{"compound": "PdB₃", "space_group": "P6̄m2, #187", "method": "MS-B86bl", "volume [Å³/atom]": 8.7}
{"compound": "Bi₄As₂Se₃S", "space_group": "Cm, #8", "method": "r2SCAN", "volume [Å³/atom]": 28.3}
{"compound": "W₂GeSi₃", "space_group": "Amm2, #38", "method": "r2SCAN", "volume [Å³/atom]": 13.8}
{"compound": "RbY₂InS₄", "space_group": "P6̄m2, #187", "system": "-1% equibiaxial strain in (112̄0)", "method": "PBEsol", "volume [Å³/atom]": 25.1}
{"compound": "SrLa2Te2F4", "space_group": "I4/mmm", "method": "r²SCAN+SOC", "volume [Å³/atom]": 21.3}
{"compound": "orthorhombic copper germanide", "system": "-0.5% [001] uniaxial strain", "method": "r2SCAN", "volume [Å³/atom]": 12.4}
{"compound": "zinc-blende AlP", "space_group": "F-43m", "system": "+1% uniaxial strain along [110]", "method": "PBEsol", "volume [Å³/atom]": 20.6}
{"compound": "InGa₅As₅Sb", "space_group": "P3m1, #156", "method": "LDA", "volume [Å³/atom]": 24.0}
{"compound": "MgIr₂", "space_group": "Fd3̄m, #227", "method": "MACE-MPA-0 (machine-learned potential)", "volume [Å³/atom]": 16.4, "experimental value": "MgIr2 (P63/mmc): volume = 16.17 Å³/atom (diffraction)"}
{"compound": "tungsten ditelluride", "space_group": "R3m, #160", "method": "r²SCAN+rVV10", "volume [Å³/atom]": 26.0}
{"compound": "Rb₂LaBiSe₄", "space_group": "P2/m, #10", "method": "r²SCAN+D3(BJ)-ATM", "volume [Å³/atom]": 32.8}
{"compound": "BaSb₂As₂O₁₁", "space_group": "R3̄m, #166", "method": "r²SCAN+D3(BJ)", "volume [Å³/atom]": 15.3}
{"compound": "FeCuB2", "space_group": "Imm2", "method": "HSE06", "remark": "doubtful: a missing or small moment may come from starting with too little spin, or none", "volume [Å³/atom]": 8.9}
{"compound": "ZrAl", "space_group": "Pnma", "method": "rMS-RPBEl", "volume [Å³/atom]": 19.6}
{"compound": "cubic dicalcium silicide", "system": "+3% [001] uniaxial strain", "method": "LDA", "volume [Å³/atom]": 29.3}
{"compound": "Ca₅TeSe₄", "space_group": "Immm, #71", "system": "under 0.5 GPa", "method": "BLYP", "volume [Å³/atom]": 28.6}
{"compound": "YRhC₂", "space_group": "C2, #5", "method": "PBEsol", "remark": "doubtful: it relaxed to a cell whose proportions differ from the given one's by over 8%", "volume [Å³/atom]": 13.0}
{"compound": "B2 rhodium aluminide", "system": "+1% [110] uniaxial strain", "method": "PET-OMat-S (machine-learned potential)", "volume [Å³/atom]": 13.6}
{"compound": "ZrSnSe₄", "space_group": "P2/m, #10", "method": "r²SCAN+D3(BJ)", "volume [Å³/atom]": 26.1}
{"compound": "Zn₂Ge₂P₂SbAs", "space_group": "P1, #1", "method": "HSE06", "volume [Å³/atom]": 22.7}
{"compound": "HfFe₅", "space_group": "F4̄3m, #216", "method": "PET-OMat-S (machine-learned potential)", "volume [Å³/atom]": 12.9}
{"compound": "marcasite-type ruthenium diantimonide", "method": "HSE06", "volume [Å³/atom]": 21.0, "experimental value": "volume = 21.05 Å³/atom (diffraction)"}
{"compound": "Mg3Hg2Se5", "space_group": "I-4m2", "method": "r2SCAN", "volume [Å³/atom]": 27.6}
{"compound": "MgHg3Te4", "space_group": "I-42m", "method": "PET-OMAD-S (machine-learned potential)", "volume [Å³/atom]": 34.3}